HfMn6Ge6 [P6/mmm]
functional: r²SCAN
magnetization M: 0.98 μ_B/atom

Nb3VC2 [P3m1]
functional: r2SCAN+D3(BJ)
remark: doubtful: the cell is unstable against strain in DFT
C44: 70.24 GPa
ν (Hill average): 0.322
vL (polycrystal): 6.972 km s⁻¹
transverse sound velocity vt of the polycrystalline aggregate: 3.573 km s⁻¹
Debye temperature ΘD from the average sound velocity: 504.6 K

Li2AgPd [Fm-3m]
functional: r²SCAN
E_f: -0.29 eV per atom

NaAgLu2O4 [I-4m2]
functional: MACE-MPA-0 (machine-learned potential)
C44: 50.60 GPa

LaBi2FeO6 [R3]
functional: PBE
E_f: -1.69 eV per atom

Mg6S5Se [P3m1]
functional: r²SCAN
remark: doubtful: it includes the strain energy of another functional's geometry
E_f: -1.62 eV per atom

FeCoB2 [I-4m2], +2% uniaxial strain along [100], other dimensions held
functional: PBEsol
magnetization M: 0.39 μ_B/atom

RbGd3F10 [Fm-3m]
functional: PBE+U
atomic volume: 15.2 A^3/atom
observed: RbGd3F10 (P63mc): volume 14.73 Å³/atom (293 K, diffraction)

RuNi2AgAl4 [R-3m], +2.4% biaxial strain in the (0001) plane
functional: PBE
density of states N(E) averaged over approximately EF ± 0.2 eV: 0.325 states/eV per atom
E_strain: 13.44 meV atom⁻¹
⟨σ∥⟩ (tension positive): 6.572 GPa

InAlO3 [Pm-3m], on the lattice of YAlO3
functional: PBE
density of states N(E) averaged over approximately EF ± 0.2 eV: 0.267 states/eV per atom

GeSSe, two-dimensional structure
functional: LDA
average nearest-neighbour interatomic distance: 2.446 Å
thickness between the outermost atoms: 2.895 Å
lattice parameter along the a axis: 3.448 Å
Ge-site bond length averaged over the 6 nearest neighbours: 2.462 Å

FeCoPd2 [Pmmm]
functional: SevenNet-0 (machine-learned potential)
wavenumber of the lowest-lying optical phonon at the Brillouin zone centre (negative if imaginary): 53.01 cm⁻¹

Sc2YGaN4 [Pmmm], on the lattice of Sc2InGaN4
functional: PBEsol
computed minimum direct energy gap: 0.358 eV

Pb2TaTiO6 [Fm-3m]
functional: MACE-MPA-0 (machine-learned potential)
B0: 157 GPa

Ga6Te3Se2S, two-dimensional structure, +6% uniaxial strain along a shortest lattice vector
functional: PBE0
computed minimum direct energy gap: 2.161 eV

copper scandium oxide (CuScO2) [P-6m2]
functional: PBEsol
lattice parameter along the a axis: 3.624 Å
c-axis lattice parameter: 4.234 Å
ρ: 4.845 g/cc
average nearest-neighbour interatomic distance: 2.092 Å